When Cu2GeSe3 [Cc, no. 9] is calculated with r²SCAN, the calculated density is 5.61 g/cm^3, the energy above the convex hull of competing phases is 12 meV atom⁻¹ and the E_coh is 3.50 eV/atom. Experimentally, Cu2GeSe3 (tetragonal) has a density of 5.57 g/cm³ (directly measured).
We ran r2SCAN+rVV10 on chalcopyrite AgInSe2 [I-42d, no. 122] and found that its ω_max(Γ) without LO-TO splitting is 212 cm⁻¹, its position of the strongest IR band is 199 cm⁻¹, its fraction of the total IR intensity in the strongest line is 39 %, its IR intensity of the strongest mode is 235 km/mol per formula unit and its volume-normalised total infrared band strength is 5.40 km/mol per Å³. When it is measured, the highest zone-centre phonon is 219 cm⁻¹ (single crystal, polarised far-infrared reflectivity at room temperature).
When YPtSb [F-43m, no. 216] is calculated with HSEsol, the magnetic moment per atom is 0.00 μ_B/atom.
We ran the Bethe-Salpeter equation (on r2SCAN's bands) on Ruddlesden–Popper Ba3Zr2O7 and found that its BSE binding energy of the lowest singlet exciton is 0.408 eV, its exciton singlet–triplet splitting is 5.0 meV, its polarization-maximized oscillator strength of the lowest bright excitonic transition is 1.27 per nm³, its total oscillator strength density of the lowest-lying bright exciton is 0.85 per nm³, its energy difference ΔE between the first non-dark singlet state and the lowest singlet state is 81 meV and its first bright exciton energy above S1 is 126 meV.
We ran r2SCAN+rVV10 on Ga4GeAs2Te [I-42m, no. 121] and found that its atomic volume is 24.3 Å3/atom.
When ordered Cd0.25Zn0.75S [P-43m, no. 215] is calculated with ensemble Monte Carlo (on r2SCAN's valleys corrected by HSE06), the electron velocity roll-off from the peak field Ep to 2E_p is 34 %, the peak electron drift velocity is 1.91 10⁷ cm/s, the field required for 90% of maximum electron velocity is 55 kV/cm, the electron drift mobility in the field direction from Monte Carlo simulation is 490 cm²/Vs, the field Ep at the maximum of the electron velocity-field characteristic is 70 kV/cm and the mean electron energy ⟨E⟩ (F = 100 kV/cm) is 0.902 eV.
We ran r2SCAN+rVV10 on a (011)-oriented surface of BiInS2 [Pmc21, no. 26] and found that its surface energy per unit area is 0.53 J m⁻².
When a (001)-oriented surface of Ti5Be3 [P4/mmm, no. 123] is calculated with r²SCAN, the surface energy per unit area is 2.35 J m⁻².
We ran r²SCAN on TiNb2O6 [P42nm] and found that its calculated density is 5.36 g/cm^3, its energy above the convex hull of competing phases is 27 meV atom⁻¹, its E_coh is 6.77 eV/atom and its total DOS at the Fermi energy is 0.13 per eV per atom.
When a (11-2)-oriented surface of B2F4 [P21/c, no. 14] is calculated with r2SCAN+rVV10, the surface energy per unit area is 0.16 J m⁻².
When Y4NiMn3O12 [P-1, no. 2] is calculated with r²SCAN, the bulk modulus is 187 GPa.
We ran r²SCAN on PrRu2Al10 [Cmcm, no. 63] (remark: 4f moments left out) and found that its magnetic moment per atom is 0.00 μ_B/atom.
We ran r2SCANh on BaCa3La2Sb2O12 [P1, no. 1] and found that its calculated direct band gap is 5.76 eV, its calculated density is 5.73 g/cm^3 and its energy above the convex hull of competing phases is 5 meV atom⁻¹.
We ran r2SCAN+rVV10, Reuss's bound at 300 K on K6ZnBi5 [Pmmn, no. 59] and found that its vdW-corrected r2SCAN Reuss bound on the bulk modulus at T = 300 K is 14.2 GPa.
When the (10-10) surface of Pt2In3 [P-3m1] is calculated with r2SCAN+rVV10, the electron work function is 4.37 eV.
When L11 NiCu is calculated with r2SCAN, Reuss's bound at 300 K, the r2SCAN Reuss-averaged bulk modulus at 300 K is 180.4 GPa.